Simulation summary

Ni8Ga [I4/mmm] by DFT (r2SCAN) => energy of formation -0.10 eV per atom
rhombohedral PtNi<sub>2</sub>Sn<sub>4</sub> [R-3m] by DFT (r2SCAN) => energy of formation -0.31 eV per atom
orthorhombic Be<sub>2</sub>Ag<sub>4</sub>SiGeSe<sub>8</sub> [Amm2] by hybrid DFT (HSE06) (remark: doubtful: it includes the strain energy of another functional's geometry) => energy of formation -0.42 eV per atom
tetragonal Cs<sub>2</sub>MnF<sub>2</sub>Br<sub>4</sub> [I4/mmm] by DFT (r2SCAN) => energy of formation -2.00 eV per atom
monoclinic FeAsP [P2/m] by DFT-PBEsol => energy of formation -0.47 eV per atom
Cu2GeSe3 [Cc] by r²SCAN+D3(BJ) (remark: doubtful: it includes the strain energy of another functional's geometry) => energy of formation -0.27 eV per atom [experimental value: formation enthalpy -170 kJ/mol (at 298 K, by electromotive force measurements)]
Ag2AuCu5 [Amm2] by PET-OMat-S (machine-learned potential) => energy of formation 0.04 eV per atom
Ag2SnGeSi2P6 [P1], P1 order with 50% unlike pairs by DFT-PBEsol => energy of formation -0.05 eV per atom
trigonal W<sub>3</sub>Si<sub>5</sub>C<sub>8</sub> [P3m1] by PET-OMat-S (machine-learned potential) => energy of formation 0.16 eV per atom
Ca2VO4 [I4/mmm] by WC (remark: doubtful: it includes the strain energy of another functional's geometry) => energy of formation -3.03 eV per atom
tetragonal LaNi<sub>2</sub>S<sub>4</sub> [I4<sub>1</sub>/a], spin-polarized, FM by optB88-vdW (remark: doubtful: it includes the strain energy of another functional's geometry) => energy of formation -1.07 eV per atom
orthorhombic Nb<sub>5</sub>Sb [Cmmm] by PET-MAD-S 1.6 (machine-learned potential) => energy of formation -0.16 eV per atom
trigonal WHfSi<sub>3</sub>C<sub>5</sub> [P3m1] by hybrid DFT (HSE06) (remark: doubtful: it includes the strain energy of another functional's geometry) => energy of formation 0.12 eV per atom
WMo3S4Se2Te2 [P3m1], P3m1 order with 8% unlike pairs by mBEEF (remark: doubtful: it includes the strain energy of another functional's geometry) => energy of formation -0.57 eV per atom
CaAuBi [P4/nmm] by hybrid DFT (HSE06) (remark: doubtful: it includes the strain energy of another functional's geometry) => energy of formation -0.65 eV per atom
rhombohedral InGaMgO<sub>4</sub> [R3m] by DFT-PBEsol => energy of formation -2.11 eV per atom
rhombohedral Rb<sub>4</sub>TlH<sub>5</sub> [R-3m] by vdW-DF2 (remark: doubtful: it includes the strain energy of another functional's geometry) => energy of formation -0.18 eV per atom
tetragonal VNi<sub>2</sub>Si<sub>2</sub> [I4/mmm] by DFT-PBEsol => energy of formation -0.45 eV per atom
rutile-type PdF<sub>2</sub> [P4<sub>2</sub>/mnm], initially in the rutile phase by vdW-DF2 => energy of formation -1.40 eV per atom [experimental value: formation enthalpy -495 kJ/mol (at 298 K, by solution calorimetry)]
rhombohedral Mg<sub>2</sub>Zn<sub>3</sub>SSe<sub>4</sub> [R3m] by DFT (r2SCAN) => energy of formation -1.12 eV per atom
tetragonal PtPd<sub>2</sub>Ga [P4/mmm] by RPA@r²SCAN => energy of formation -0.50 eV per atom
NbW2S5Te [Cm] by vdW-DF (remark: doubtful: it includes the strain energy of another functional's geometry) => energy of formation -0.91 eV per atom
Cs3KAg2As2 [Pm] by PET-MAD-S 1.6+D3(BJ) (machine-learned potential) => energy of formation -0.47 eV per atom
Y3ScS4 [Pm-3m] by DFT-PBEsol => energy of formation -2.11 eV per atom